First-principles data

orthorhombic Ag1 Ga1 S1 Se1 in I212121 / r²SCAN / atomic volume 23.1 Å^3/atom
monoclinic Cu5 Ni1 in C2/m, ε_biax = -2.25% in the (001) plane / PET-OMat-S (machine-learned potential) / atomic volume 11.2 Å^3/atom
Sn6SSe3Te2 in C2/m / GGA-PBEsol / atomic volume 27.3 Å^3/atom
YInGa2N4 in Pmmm, at 15 GPa / GGA-PBEsol / atomic volume 11.0 Å^3/atom
beta-cristobalite-type GeO2 in I-42d / GGA-PBEsol / atomic volume 16.1 Å^3/atom [lab value: GeO2 (P42/mnm): volume = 9.21 Å³/atom (diffraction)]
Ta2NbWRu4 in P4mm, at 2 GPa / PET-MAD-S 1.6 (machine-learned potential) / atomic volume 15.4 Å^3/atom
rhombohedral Hf1 Li8 O6 in R-3 / LAK / atomic volume 8.9 Å^3/atom
trigonal Bi1 Cu1 S2 in P3m1, at p = 6 GPa / PET-MAD-S 1.6 (machine-learned potential) / atomic volume 21.2 Å^3/atom [lab value: Bi1 Cu1 S2 (Pnma) at ambient pressure: volume = 21.85 Å³/atom (diffraction)]